DFT results

r2SCAN+rVV10 gives Mn2ZnCs2S4 (P4_2/nnm) a heat of formation of -1.26 eV per atom.

r2SCAN+rVV10 gives AlRbGe2O6 (C2/m) an atomic volume of 14.1 Å³ per atom.

HSE gives InMgLiO3 (Imm2) a magnetic moment of 0.00 Bohr magnetons per atom.

HSE predicts that AgNaF4 (I4/mcm) has a calculated direct gap Eg^dir of 3.50 eV.

r2SCANh gives anti-Ruddlesden–Popper Ba4As2O a calculated band gap Eg of 1.41 eV.

r2SCAN+rVV10 predicts that CaLi2GeO4 (I-42m) has a heat of formation of -2.50 eV per atom.

r²SCAN predicts that CaB2H8 (C2) has an atomic volume of 9.1 Å³ per atom.

Experimentally, Fe2Ca2O5 (Pnma) has a volume of 12.46 Å³/atom (diffraction). r2SCAN+U predicts that Fe2Ca2O5 (Cmce) has an atomic volume of 12.0 Å³ per atom.

DD-r2SCANH with spin-orbit coupling gives CuPN2 (I-42d) a calculated band gap Eg of 3.57 eV.

GGA-PBE gives Mg3Y5 (Im-3m) a heat of formation of -0.01 eV per atom.

r²SCAN gives Ru2BaGe2 (Fddd) a bulk modulus of 104 GPa.

HSEsol predicts that GaAgSi2P4 (I-4) has a heat of formation of -0.26 eV per atom.

r2SCANh gives CaYH5 (P4/mmm) a D_calc of 3.03 g/cm³ and a formation energy ΔEcp relative to the most competing phases of 61 meV/atom.

DFT-LDA gives Ti2B2C (R-3m) (compare: mixture) a DFT-LDA atomic volume of 8.79 Å³ per atom and an E_form calculated within the LDA of -1.059 eV per atom.

r²SCAN predicts that CoCsO2 (Cmcm) has an atomic volume of 22.1 Å³ per atom.

Experimentally, MnLaO3 (Pnma) has a volume of 12.24 Å³/atom (298 K, diffraction). r²SCAN gives MnLaO3 (Imma) an atomic volume of 12.0 Å³ per atom.

GGA-PBE predicts that Fe3ReB2 (P6/mmm) has a magnetic moment of 0.00 Bohr magnetons per atom.

r²SCAN gives BiBa2TlTe4 (Cmmm) a D_calc of 6.14 g/cm³.

the Bethe-Salpeter equation (on r2SCAN's bands) gives YOBr (P4/nmm) (gap: HSE06) a lowest singlet exciton binding energy from the Bethe–Salpeter equation of 0.417 eV, a splitting between the lowest singlet and the lowest bright exciton of 200 meV, a total oscillator strength per unit volume of the lowest-energy bright exciton of 1.21 per nm³, a first bright exciton's oscillator strength in its most strongly absorbed polarisation of 1.8 per nm³ and a singlet–triplet energy gap ΔEST of 86.6 meV.

r2SCAN+U predicts that Ag2MnTeO6 (R3) has a heat of formation of -1.12 eV per atom.

r²SCAN gives SrPd2AuSb (P4/nmm) a bulk modulus of 81 GPa.

As measured, Co (Fm-3m) has a formation enthalpy of 0.11 kcal/mol (β, fcc, 298 K, relative to α hexagonal Co). GGA-PBE predicts that Co (Fm-3m) has a heat of formation of 0.02 eV per atom.

In experiments on TiBaO3 (P4mm), the density is 5.9 g/cm³ (single crystal, given as specific gravity). GGA-PBE gives tetragonal perovskite TiBaO3 a D_calc of 5.80 g/cm³, a formation energy ΔEcp relative to the most competing phases of -23 meV/atom and a cohesive energy per atom of 6.41 eV per atom.

r²SCAN predicts that Hf2Rh3Sn3 (P63/mcm) has a heat of formation of -0.59 eV per atom.

HSEsol predicts that ZnNaP (P4/nmm) has a heat of formation of -0.49 eV per atom.

GGA-PBE gives GaSrLiP2 (P2_1/c) a D_calc of 3.51 g/cm³, a formation energy ΔEcp relative to the most competing phases of -53 meV/atom and a cohesive energy per atom of 3.40 eV per atom.

r2SCAN+U gives FeB3O6 (P6_3/m) a D_calc of 2.67 g/cm³.

As measured, GaAsO4 (P3121) has a volume of 13.61 Å³/atom (173 K, diffraction). r²SCAN gives GaAsO4 (I4_1md) an atomic volume of 9.5 Å³ per atom.

r2SCAN+rVV10 gives tetragonal RbCrF3 perovskite (I4/mcm) a calculated band gap Eg of 1.45 eV.

GGA-PBE predicts that VNaN2 (R-3m) has a magnetic moment of 0.00 Bohr magnetons per atom.

r²SCAN predicts that PtMnY (P6_3/mmc) has a heat of formation of -0.77 eV per atom.

Measurements on Nb3SiTe6 (Pnma) find a volume of 25.47 Å³/atom (diffraction). r2SCAN+rVV10 gives Nb3SiTe6 (Pc) an atomic volume of 26.3 Å³ per atom.